Calculated properties

rock salt NaCl | LDA | Poisson's ratio (Hill average) 0.265 | longitudinal speed of sound in a polycrystal 4.882 km/s | transverse speed of sound in a polycrystal 2.762 km/s | elastic Debye temperature 333.4 K [measured: Poisson's ratio = 0.256 (300 K, isotropic aggregate average, from elastic constants), longitudinal speed of sound = 4.6 km/s (halite), transverse speed of sound = 2.603 km/s (rock salt, 295 K, Hill average of measured single-crystal constants, ultrasonic pulse), Debye temperature = 281 K (rock salt)]
cubic TiAl3 (space group Pm-3m, no. 221), same cell size and shape as HfAl3 | GGA-PBEsol | Poisson's ratio (Hill average) 0.218 | longitudinal speed of sound in a polycrystal 6.916 km/s | transverse speed of sound in a polycrystal 4.154 km/s | elastic Debye temperature 534.6 K [measured: unstrained TiAl3 (I4/mmm): Poisson's ratio = 0.16 (single crystal), Debye temperature = 681 K (single crystal, 295 K, from elastic constants, ultrasonic velocities)]
cubic ordered AcZn0.5Hg0.5 (space group Fm-3m, no. 225) | r²SCAN | Poisson's ratio (Hill average) 0.291 | longitudinal speed of sound in a polycrystal 2.848 km/s | transverse speed of sound in a polycrystal 1.545 km/s | elastic Debye temperature 162.7 K
cubic GeHfO4 (space group F-43m, no. 216) | PBE+U | Poisson's ratio (Hill average) 0.409 | longitudinal speed of sound in a polycrystal 5.917 km/s | transverse speed of sound in a polycrystal 2.321 km/s | elastic Debye temperature 265.0 K
YF3 (space group Pm-3m) | GGA-PBEsol | Poisson's ratio (Hill average) 0.328
cubic Ba2OsAlO6 (space group Fm-3m, no. 225) | r²SCAN (remark: not the ground state) | Poisson's ratio (Hill average) 0.264 | longitudinal speed of sound in a polycrystal 6.325 km/s | transverse speed of sound in a polycrystal 3.581 km/s | elastic Debye temperature 512.4 K
tetragonal CsMnSb (space group P4/nmm, no. 129) | GGA-PBEsol (remark: doubtful) | Poisson's ratio (Hill average) 0.197
cubic ordered Mg0.75Zn0.25O (space group Pm-3m, no. 221) | LDA | Poisson's ratio (Hill average) 0.211 | longitudinal speed of sound in a polycrystal 8.691 km/s | transverse speed of sound in a polycrystal 5.259 km/s | elastic Debye temperature 825.5 K
NaAu2 (space group Fd-3m), at 2.5 GPa | GGA-PBEsol | Poisson's ratio (Hill average) 0.340 | longitudinal speed of sound in a polycrystal 3.545 km/s | transverse speed of sound in a polycrystal 1.744 km/s | elastic Debye temperature 216.5 K
cubic BaCaTi2O6 (space group Fm-3m, no. 225) | GGA-PBE | Poisson's ratio (Hill average) 0.239 | longitudinal speed of sound in a polycrystal 7.936 km/s | transverse speed of sound in a polycrystal 4.645 km/s | elastic Debye temperature 661.4 K
monoclinic AgIn (space group C2/m, no. 12) | GGA-PBEsol | Poisson's ratio (Hill average) 0.423 | longitudinal speed of sound in a polycrystal 3.013 km/s | transverse speed of sound in a polycrystal 1.098 km/s | elastic Debye temperature 136.6 K
cubic GeTe (space group Fm-3m, no. 225) | GGA-PBEsol | Poisson's ratio (Hill average) 0.178 | longitudinal speed of sound in a polycrystal 4.279 km/s | transverse speed of sound in a polycrystal 2.679 km/s | elastic Debye temperature 297.6 K [measured: GeTe (R3m): longitudinal speed of sound = 3.3 km/s (polycrystal, resonant ultrasound spectroscopy), transverse speed of sound = 1.8 km/s (polycrystal, resonant ultrasound spectroscopy); GeTe (rhombohedral, R3m): Poisson's ratio = 0.25 (ceramic, 300 K, derived from ultrasonic sound velocities); GeTe (trigonal, distorted NaCl, R3m): Debye temperature = 205 K (calorimetric, 3-D Debye fit to heat capacity, 50 K to room temperature)]
Fe4N (space group Pm-3m) | LDA | Poisson's ratio (Hill average) 0.307 | longitudinal speed of sound in a polycrystal 7.336 km/s | transverse speed of sound in a polycrystal 3.869 km/s | elastic Debye temperature 604.1 K
B1 AlN | r²SCAN+SOC | Poisson's ratio (Hill average) 0.162 | longitudinal speed of sound in a polycrystal 12.06 km/s | transverse speed of sound in a polycrystal 7.659 km/s | elastic Debye temperature 1243 K [measured: AlN (P63mc): Poisson's ratio = 0.24 (ceramic), longitudinal speed of sound = 10.73 km/s (ceramic, sample density 3.254 g/cm3), Debye temperature = 988 K (300 K); AlN (wurtzite, P63mc): transverse speed of sound = 6333 m/s, or 6.333 km/s]
cubic GaP (space group F-43m, no. 216), same cell size and shape as GaAs | r²SCAN | Poisson's ratio (Hill average) 0.128 | longitudinal speed of sound in a polycrystal 5.582 km/s | transverse speed of sound in a polycrystal 3.644 km/s | elastic Debye temperature 419.7 K [measured: unstrained GaP (F-43m): longitudinal speed of sound = 6.3 km/s, transverse speed of sound = 3.75 km/s, Debye temperature = 446 K (300 K); unstrained GaP (zincblende, F-43m): Poisson's ratio = 0.307]
cubic GaAs | GGA-PBEsol | Poisson's ratio (Hill average) 0.242 | Vickers hardness (empirical estimate) 6.522 GPa | longitudinal speed of sound in a polycrystal 4.899 km/s | transverse speed of sound in a polycrystal 2.857 km/s | elastic Debye temperature 333.2 K [measured: Poisson's ratio = 0.24, Knoop hardness = 7.35 GPa (Knoop microindentation), longitudinal speed of sound = 5.12 km/s, transverse speed of sound = 3.35 km/s (300 K), Debye temperature = 360 K (300 K)]
cubic SrMoO3, same cell size and shape as BaMoO3 | GGA-PBEsol | Poisson's ratio (Hill average) 0.304 | longitudinal speed of sound in a polycrystal 6.679 km/s | transverse speed of sound in a polycrystal 3.544 km/s | elastic Debye temperature 502.7 K [measured: unstrained SrMoO3 (Pm-3m): Debye temperature = 510 K (polycrystal, 89% dense, from elastic constants, ultrasonic pulse-echo sound speeds)]
cubic MgPbAl4O8 (space group F-43m, no. 216) | GGA-PBEsol | Poisson's ratio (Hill average) 0.378 | longitudinal speed of sound in a polycrystal 6.696 km/s | transverse speed of sound in a polycrystal 2.970 km/s | elastic Debye temperature 452.5 K
cubic Li3P (space group Fm-3m, no. 225) | GGA-PBE | Poisson's ratio (Hill average) 0.171 | longitudinal speed of sound in a polycrystal 7.601 km/s | transverse speed of sound in a polycrystal 4.787 km/s | elastic Debye temperature 666.4 K
cubic LiPbH3 (space group Pm-3m, no. 221) | LAK | Poisson's ratio (Hill average) 0.181 | longitudinal speed of sound in a polycrystal 3.872 km/s | transverse speed of sound in a polycrystal 2.417 km/s | elastic Debye temperature 353.2 K
cubic Rb2WCl6 (space group Fm-3m, no. 225) | GGA-PBE | Poisson's ratio (Hill average) 0.289 | longitudinal speed of sound in a polycrystal 2.211 km/s | transverse speed of sound in a polycrystal 1.204 km/s | elastic Debye temperature 129.2 K
cubic CdS (space group F-43m, no. 216), same cell size and shape as CdSe | PBE+D3(BJ) | Poisson's ratio (Hill average) 0.252 | longitudinal speed of sound in a polycrystal 3.613 km/s | transverse speed of sound in a polycrystal 2.079 km/s | elastic Debye temperature 224.7 K [measured: unstrained CdS (P63mc): transverse speed of sound = 1.8 km/s (300 K), Debye temperature = 215 K (from elastic constants, low-temperature limit, T = 0); unstrained CdS (hexagonal, P63mc): Poisson's ratio = 0.38 (polycrystal, 293 K); unstrained CdS (hexagonal, point group 6mm, P63mc): longitudinal speed of sound = 4.5 km/s (single crystal, extensional mode)]
diamond cubic Si | GGA-PBEsol | Poisson's ratio (Hill average) 0.233 | Vickers hardness (empirical estimate) 9.197 GPa | longitudinal speed of sound in a polycrystal 8.677 km/s | transverse speed of sound in a polycrystal 5.120 km/s | elastic Debye temperature 621.5 K [measured: Poisson's ratio = 0.28 (298 K), Vickers hardness = 11.7 GPa (175 g load), longitudinal speed of sound = 9.04 km/s, transverse speed of sound = 5.35 km/s (298 K, isotropic average from elastic moduli), Debye temperature = 630 K (approximate, rounded value)]
zinc blende MgS | r²SCAN+D4 | Poisson's ratio (Hill average) 0.348 | longitudinal speed of sound in a polycrystal 6.577 km/s | transverse speed of sound in a polycrystal 3.179 km/s | elastic Debye temperature 377.6 K
TcO3 (space group Pm-3m) | GGA-PBE | Poisson's ratio (Hill average) 0.267 | longitudinal speed of sound in a polycrystal 8.959 km/s | transverse speed of sound in a polycrystal 5.052 km/s | elastic Debye temperature 707.6 K
cubic LaGa3 (space group Pm-3m, no. 221) | GGA-PBEsol | Poisson's ratio (Hill average) 0.253 | longitudinal speed of sound in a polycrystal 4.245 km/s | transverse speed of sound in a polycrystal 2.440 km/s | elastic Debye temperature 291.5 K
zinc-blende GaSb (space group F-43m) | MS2 | Poisson's ratio (Hill average) 0.249 | Vickers hardness (empirical estimate) 4.990 GPa | longitudinal speed of sound in a polycrystal 4.214 km/s | transverse speed of sound in a polycrystal 2.435 km/s | elastic Debye temperature 263.4 K [measured: Poisson's ratio = 0.248 (isotropic average of measured elastic constants), Knoop hardness = 448 kgf/mm² (zincblende, 300 K), longitudinal speed of sound = 4.26 km/s (298 K), transverse speed of sound = 2.52 km/s, Debye temperature = 266 K (zincblende, 300 K)]
cubic Ca2OsH6 (space group Fm-3m, no. 225) | GGA-PBEsol | Poisson's ratio (Hill average) 0.218 | longitudinal speed of sound in a polycrystal 4.925 km/s | transverse speed of sound in a polycrystal 2.958 km/s | elastic Debye temperature 450.0 K
cubic WO3 | LDA | Poisson's ratio (Hill average) 0.279 | longitudinal speed of sound in a polycrystal 7.856 km/s | transverse speed of sound in a polycrystal 4.353 km/s | elastic Debye temperature 606.8 K [measured: WO3 (phase not stated): Debye temperature = 380 K (1 to 55 K, calorimetric, heat capacity)]
cubic TiSiO4 (space group F-43m, no. 216) | GGA-PBE | Poisson's ratio (Hill average) 0.392 | longitudinal speed of sound in a polycrystal 8.869 km/s | transverse speed of sound in a polycrystal 3.735 km/s | elastic Debye temperature 456.1 K
rock salt TiC (space group Fm-3m, no. 225) | GGA-PBE | Poisson's ratio (Hill average) 0.214 | longitudinal speed of sound in a polycrystal 10.05 km/s | transverse speed of sound in a polycrystal 6.064 km/s | elastic Debye temperature 920.8 K [measured: Poisson's ratio = 0.19 (ceramic, 298 K, hot-pressed, pulse echo overlap), longitudinal speed of sound = 10.03 km/s (298 K), transverse speed of sound = 6.1 km/s (ceramic, 96% dense, pulse-echo ultrasonic), Debye temperature = 841 K]
cubic Cs3Bi (space group Fm-3m, no. 225), under 2 GPa | r²SCAN+SOC | Poisson's ratio (Hill average) 0.340